{"formula": "IrNiGe2", "sg": "Pmn21", "case": "-0.5% biaxial strain in the (001) plane", "xc": "GGA-PBE", "DOS near E_F (about ±0.2 eV) [states/eV per atom]": 0.190, "energy relative to the unstrained structure [meV atom⁻¹]": 0.616, "mean in-plane stress σ_∥ (positive = tensile) [GPa]": -1.256}
{"formula": "cubic perovskite potassium magnesium fluoride", "case": "-1.5% uniaxial strain along [110]", "xc": "GGA-PBEsol", "remark": "without LO-TO splitting", "maximum zone-center phonon frequency (no LO-TO splitting) [1/cm]": 490, "measured": "unstrained KMgF3 (Pm-3m): highest zone-centre phonon = 456.7 cm⁻¹ (single crystal, infrared reflectivity at room temperature)"}
{"formula": "cubic Pd2ScHg intermetallic", "sg": "Fm-3m", "xc": "LDA", "remark": "doubtful", "mean Fermi speed [10⁵ m/s]": 5.920}
{"formula": "hexagonal germanium (Ge)", "sg": "P63/mmc", "xc": "PBE+SOC", "remark": "doubtful", "mean Fermi speed [10⁵ m/s]": 12.12}
{"formula": "CaFCl", "sg": "P63/mmc", "case": "-0.75% uniaxial strain along [1-100]", "xc": "GGA-PBE", "harmonic average of the effective mass of holes over crystal directions [mₑ]": 1.394, "energy relative to the unstrained structure [meV atom⁻¹]": 0.145, "longitudinal stress in uniaxial tension (+) or compression (−) [GPa]": -0.328}
{"formula": "rock-salt cesium fluoride", "xc": "PET-OMat-S+D3(BJ) (machine-learned potential)", "B_0 [GPa]": 23, "measured": "bulk modulus = 23.89 GPa (NaCl structure, 298 K, from single-crystal elastic constants)"}
{"formula": "tetragonal barium strontium hafnium oxide (BaSrHf2O6)", "sg": "P4/mmm", "case": "+1.6% uniaxial strain along [100], other dimensions held", "xc": "GGA-PBEsol", "mean NN distance [angstrom]": 2.233, "shortest center-to-vertex distance in the Ba coordination polyhedron [angstrom]": 2.940, "longest Ba bond length in the first coordination shell [angstrom]": 2.975}
{"formula": "tetragonal nickel thallium sulfide (Ni2TlS2)", "sg": "I4/mmm", "xc": "PET-OMat-S (machine-learned potential)", "V/N [Å3/atom]": 18.6, "measured": "volume = 18.36 Å³/atom (diffraction)"}
{"formula": "trigonal magnesium cadmium zinc oxide (MgCd2ZnO4)", "sg": "P3m1", "xc": "GGA-PBEsol", "V/N [Å3/atom]": 14.0}
{"formula": "trigonal SnSi5C4Ge2", "sg": "P3m1", "case": "+1.5% biaxial strain in the (10-10) plane, other dimensions held", "xc": "GFN1-xTB (tight binding)", "DOS near E_F (about ±0.4 eV) [states/eV per atom]": 0.099, "energy relative to the unstrained structure [meV atom⁻¹]": 6.515, "mean in-plane stress σ_∥ (positive = tensile) [GPa]": 4.379}
{"formula": "BaSr2P2O8", "sg": "R-3m", "case": "+3% biaxial strain in the (0001) plane", "xc": "GGA-PBE", "V/N [Å3/atom]": 14.5}
{"formula": "hexagonal lutetium gallium oxide (LuGaO3)", "sg": "P63/mmc", "xc": "HSE06@PBE", "computed E_gap [eV]": 4.42}
{"formula": "KYSn2O6", "sg": "P4/mmm", "xc": "LDA", "harmonic average of the effective mass of holes over crystal directions [mₑ]": 1.529}
{"formula": "InSb", "sg": "P4/nmm", "xc": "LDA", "V/N [Å3/atom]": 26.1, "measured": "InSb (F-43m): volume = 33.85 Å³/atom (diffraction)"}
{"formula": "rhombohedral potassium lanthanum telluride (KLaTe2)", "sg": "R-3m", "xc": "HSE06@PBE", "computed E_gap [eV]": 2.27}
{"formula": "monoclinic zirconium vanadium selenide (ZrVSe4)", "sg": "Pc", "case": "-0.8% biaxial strain in the (001) plane", "xc": "GGA-PBEsol", "V/N [Å3/atom]": 21.1}
{"formula": "orthorhombic CoAgCu intermetallic", "sg": "Imm2", "xc": "EAM (force field)", "remark": "without LO-TO splitting", "maximum zone-center phonon frequency (no LO-TO splitting) [1/cm]": 225}
{"formula": "hexagonal Hf3CN2", "sg": "P6322", "case": "+2.4% biaxial strain in the (0001) plane", "xc": "r²SCAN", "lattice strain perpendicular to the (0001) planes [%]": -0.705}
{"formula": "GaAlP2", "sg": "R3m", "case": "at 3 GPa", "xc": "revPBE+D3(BJ)", "harmonic average of the effective mass of holes over crystal directions [mₑ]": 0.285}
{"formula": "rhombohedral VTi3C2N2", "sg": "R-3m", "case": "+1.6% uniaxial strain along [0001], other dimensions held", "xc": "GGA-PBE", "computed E_gap [eV]": 0.00}
{"formula": "monoclinic PtIrGeSi", "sg": "Pm", "case": "+1% biaxial strain in the (010) plane", "xc": "PET-OMat-S (machine-learned potential)", "energy relative to the unstrained structure [meV atom⁻¹]": 2.034, "mean in-plane stress σ_∥ (positive = tensile) [GPa]": 2.026}
{"formula": "hexagonal GaBP2", "sg": "P-6m2", "xc": "rVV10", "unit-cell edge length a [angstrom]": 3.636, "cell parameter along the c axis [angstrom]": 7.398, "ρ [g/cc]": 2.793, "mean NN distance [angstrom]": 2.099}
{"formula": "hexagonal calcium nickel arsenide (Ca2Ni12As7)", "sg": "P-6", "xc": "GGA-PBE", "unit-cell edge length a [angstrom]": 9.394, "cell parameter along the c axis [angstrom]": 3.828}
{"formula": "Li3N", "sg": "P6/mmm", "case": "+1% uniaxial strain along [0001], other dimensions held", "xc": "GGA-PBEsol", "energy relative to the unstrained structure [meV atom⁻¹]": 0.300, "longitudinal stress in uniaxial tension (+) or compression (−) [GPa]": 1.418}